Calculated properties

## Rb2Sn2SbP [P3m1]
r2SCAN+rVV10 results
volume per atom: 34.5 Å^3/atom

## intermetallic LaIrIn [Pnma]
DFT-r2SCAN results
volume per atom: 23.2 Å^3/atom

## uranium gold germanide (UAuGe) [P63/mmc]
DFT-r2SCAN results
volume per atom: 22.2 Å^3/atom
lab value: volume 21.16 Å³/atom (diffraction)

## cesium copper chloride (Cs3Cu2Cl7) [Ccce]
r2SCAN+rVV10 results
volume per atom: 28.3 Å^3/atom

## cesium gold thorium telluride (CsAuThTe3) [Cmcm]
r2SCAN+rVV10 results
volume per atom: 36.2 Å^3/atom

## InBrCl4 [C2/c]
r2SCAN+rVV10 results
volume per atom: 32.1 Å^3/atom

## Y2Pt2Zn15 [R-3m]
DFT-r2SCAN results
volume per atom: 15.6 Å^3/atom

## RbTl(SeO4)2 [R-3]
DFT-r2SCAN results
volume per atom: 16.3 Å^3/atom